intermetallic Fe2CoPd5 [P4/mmm, #123], -0.75% (100) biaxial strain; EAM (force field); cell volume per atom: 13.6 Å^3/atom
Re2CoSi [F-43m]; PET-OMat-S (machine-learned potential) (remark: without LO-TO splitting); highest optical phonon frequency at Γ: 241 cm⁻¹
Zr2V2GeSi [P4mm]; GGA-PBE; ρ: 6.375 g/cc; ⟨dNN⟩: 2.630 angstrom; unit-cell parameter a: 3.708 angstrom; c: 7.293 angstrom; average distance from the Zr site to its first coordination shell: 2.984 angstrom
intermetallic PtIr [R-3m, #166]; GGA-PBE; electronic density of states near the Fermi level (within about 0.2 eV): 1.404 states/eV per atom; mean magnitude of the group velocity on the Fermi surface: 4.695 10⁵ m/s
tantalum molybdenum nitride TaMo5N6 [C2/m, #12], under 6 GPa; WC; electronic density of states near the Fermi level (within about 0.4 eV): 0.425 states/eV per atom
Hf2WGeO8 [P2, #3]; revTPSS (remark: doubtful: it includes the strain energy of another functional's geometry); ΔHf: -2.53 eV/atom
InGaNAs [Cm]; GGA-PBEsol; average nearest-neighbor distance at the 4-coordinate N site: 2.078 angstrom
potassium indium gallium selenide K2InGaSe4 [I-42m, #121]; GGA-PBEsol (remark: without LO-TO splitting); highest optical phonon frequency at Γ: 255 cm⁻¹
ZrSiC2 [P63mc, #186], +0.75% (0001) biaxial strain; GLLB-SC; effective mass of electrons: 0.58 mₑ
molybdenum ruthenium silicide MoRuSi [P-62m, #189]; PET-OMat-S (machine-learned potential); stiffness matrix element C44: 96.40 GPa
europium strontium zirconium oxide EuSrZr2O6 [Cmmm, #65]; PBE+U; maximum local spin moment: 6.730 Bohr magnetons
intermetallic RuFe [Cmmm, #65]; LDA; electronic density of states near the Fermi level (within about 0.2 eV): 1.417 states/eV per atom; mean magnitude of the group velocity on the Fermi surface: 3.495 10⁵ m/s; spin polarisation near the Fermi level: -3.66 %; maximum local spin moment: 2.507 Bohr magnetons
Cu2SnS3 (dicopper tin trisulfide) [Cm, #8], under uniaxial strain of -1% in the [100] direction; r²SCAN; unit-cell parameter a: 6.597 angstrom; unit-cell edge length b: 11.61 angstrom; c: 6.636 angstrom; ρ: 4.728 g/cc; ⟨dNN⟩: 2.302 angstrom; shortest S nearest-neighbour distance: 2.242 angstrom; vs observed: unstrained Cu2SnS3 (cubic, F-43m): density = 4.69 g/cm³ (X-ray density)
indium gallium phosphide InGaP2 [P3m1, #156]; HSE06; calculated band gap: 1.32 eV; vs observed: Ga0.5In0.5P (alloy, F-43m): band gap = 1.98 eV
MgSiSb2O8 [Amm2]; WC; calculated direct gap Eg,dir: 1.258 eV
B20 NiSi [P213], +2.4% biaxial strain in the (001) plane; CHGNet 0.3.0 (machine-learned potential); cell volume per atom: 11.6 Å^3/atom; vs observed: unstrained NiSi (Pnma): volume = 12.15 Å³/atom (diffraction)
ZrN (zirconium nitride) [P63/mmc, #194]; GGA-PBEsol; electronic density of states near the Fermi level (within about 0.2 eV): 0.266 states/eV per atom; mean magnitude of the group velocity on the Fermi surface: 4.945 10⁵ m/s; Voigt–Reuss–Hill shear modulus: 157.3 GPa; polycrystalline Young's modulus (Hill): 394.1 GPa; stiffness matrix element C11: 505.0 GPa; stiffness matrix element C12: 148.0 GPa; vs observed: ZrN (Fm-3m): shear modulus = 160 GPa; ZrN (fcc, Fm-3m): Young's modulus = 510 GPa
HfTaSSe3, sheet, -0.8% biaxial strain in its plane; PET-MAD-S 1.6 (machine-learned potential); strain energy: 1.406 meV per atom; average in-plane stress (tensile positive): -0.754 N/m
LaLuO3 [Pnma], +0.8% biaxial strain in the (010) plane; GGA-PBEsol; calculated band gap: 4.11 eV; vs observed: unstrained LaLuO3 (perovskite, Pnma): optical gap = 5.6 eV
zinc tin oxide ZnSnO2 [P4mm, #99]; r²SCAN (remark: doubtful: it includes the strain energy of another functional's geometry); ΔHf: -1.27 eV/atom
Y3CF5 [P-62m, #189]; PET-MAD-S 1.6 (machine-learned potential); cell volume per atom: 14.4 Å^3/atom
intermetallic MnFeCoNi5 [Pmm2, #25], -0.5% (001) biaxial strain; MEAM (force field); strain energy: 0.443 meV per atom; average in-plane normal stress (+ tensile, − compressive): -1.273 GPa
InGaAsSb [P3m1]; GGA-PBEsol; ΔHf: -0.15 eV/atom
ZrTiO4 (zirconium titanate) [P21, #4]; LDA (remark: doubtful); effective mass of electrons: 1.81 mₑ